Computed values

[LDA] CuAu-type NaBi: density of states within about 0.2 eV of the Fermi level = 0.357 states/eV per atom, mean Fermi velocity = 11.03 10⁵ m/s
[LDA+SOC] NiCuAl2 (P4/mmm): density of states within about 0.2 eV of the Fermi level = 0.223 states/eV per atom, mean Fermi velocity = 8.858 10⁵ m/s
[PBEsol] SrAl4 (I4/mmm), on the lattice of SrGa4: density of states within about 0.2 eV of the Fermi level = 0.261 states/eV per atom, Drude plasma energy (mean over directions) = 4.294 eV, Drude plasma energy (in the basal plane) = 4.938 eV, Drude plasma energy (along c) = 2.559 eV, resistivity times mean free path, ρλ (mean over directions) = 21.35 10⁻¹⁶ Ω m², resistivity times mean free path, ρλ (in the basal plane) = 16.71 10⁻¹⁶ Ω m²
[PBEsol] rock-salt LaS (Fm-3m): density of states within about 0.2 eV of the Fermi level = 0.549 states/eV per atom, mean Fermi velocity = 7.189 10⁵ m/s, Drude plasma energy (mean over directions) = 5.861 eV, resistivity times mean free path, ρλ (mean over directions) = 10.97 10⁻¹⁶ Ω m²
[PBEsol] NiAl (P4/mmm), on the lattice of TiAl: density of states within about 0.2 eV of the Fermi level = 0.660 states/eV per atom, mean Fermi velocity = 4.607 10⁵ m/s, largest spin moment on one atom = 0.000 μB
[r2SCAN] TiTaMo2 (P4mm): density of states within about 0.2 eV of the Fermi level = 0.986 states/eV per atom, mean Fermi velocity = 4.478 10⁵ m/s, Drude plasma energy (mean over directions) = 6.273 eV, Drude plasma energy (in the basal plane) = 6.732 eV, Drude plasma energy (along c) = 5.235 eV, resistivity times mean free path, ρλ (mean over directions) = 6.505 10⁻¹⁶ Ω m²
[r2SCAN] BaSn5 (P6/mmm), on the lattice of BaAu5: density of states within about 0.2 eV of the Fermi level = 0.465 states/eV per atom
[PBEsol] beta1-Cu3Al: density of states within about 0.2 eV of the Fermi level = 0.269 states/eV per atom, mean Fermi velocity = 11.67 10⁵ m/s, Drude plasma energy (mean over directions) = 9.143 eV, resistivity times mean free path, ρλ (mean over directions) = 7.052 10⁻¹⁶ Ω m²
[LDA] bct In, +1.5% biaxial strain in the (001) plane: density of states within about 0.2 eV of the Fermi level = 0.453 states/eV per atom, mean Fermi velocity = 14.74 10⁵ m/s, Drude plasma energy (mean over directions) = 10.43 eV, Drude plasma energy (in the basal plane) = 10.53 eV, Drude plasma energy (along c) = 10.22 eV, resistivity times mean free path, ρλ (mean over directions) = 7.187 10⁻¹⁶ Ω m² [measured: unstrained In (I4/mmm): plasma energy 10.9 eV (unrestricted Drude plus two-Lorentz fit)]
[r2SCAN] Ir2N (Fm-3m): density of states within about 0.2 eV of the Fermi level = 0.613 states/eV per atom, mean Fermi velocity = 5.664 10⁵ m/s, Drude plasma energy (mean over directions) = 6.937 eV, resistivity times mean free path, ρλ (mean over directions) = 6.955 10⁻¹⁶ Ω m²
[r2SCAN] Ti2AlN (P6_3/mmc), +2.4% biaxial strain in the (0001) plane: density of states within about 0.2 eV of the Fermi level = 0.466 states/eV per atom, energy relative to the unstrained cell = 15.50 meV/atom, mean in-plane stress, positive in tension = 7.815 GPa
[WC] L12 LiAl3: density of states within about 0.2 eV of the Fermi level = 0.322 states/eV per atom, mean Fermi velocity = 11.55 10⁵ m/s
[PBEsol] fluorite-type AuGa2: density of states within about 0.2 eV of the Fermi level = 0.308 states/eV per atom, mean Fermi velocity = 11.17 10⁵ m/s, Drude plasma energy (mean over directions) = 7.638 eV, resistivity times mean free path, ρλ (mean over directions) = 10.24 10⁻¹⁶ Ω m²
[PBE] WHfSi (I4mm): density of states within about 0.2 eV of the Fermi level = 0.453 states/eV per atom, mean Fermi velocity = 4.149 10⁵ m/s
[PBEsol] Pd (Fm-3m), +0.75% biaxial strain in the (001) plane: density of states within about 0.2 eV of the Fermi level = 2.139 states/eV per atom, mean Fermi velocity = 2.959 10⁵ m/s, Drude plasma energy (mean over directions) = 7.471 eV, Drude plasma energy (in the basal plane) = 7.457 eV, Drude plasma energy (along c) = 7.499 eV, resistivity times mean free path, ρλ (mean over directions) = 4.009 10⁻¹⁶ Ω m² [measured: unstrained Pd (Fm-3m): plasma energy 5.67 eV (from infrared Drude fit, optical), plasma energy 5.46 eV (Drude fit by eye to infrared optical constants), plasma energy 6.5 eV (crystalline, Drude range up to 0.16 eV, damping 0.16 eV, optical)]
[LDA] CuTlTe2 (I-42d): density of states within about 0.2 eV of the Fermi level = 0.133 states/eV per atom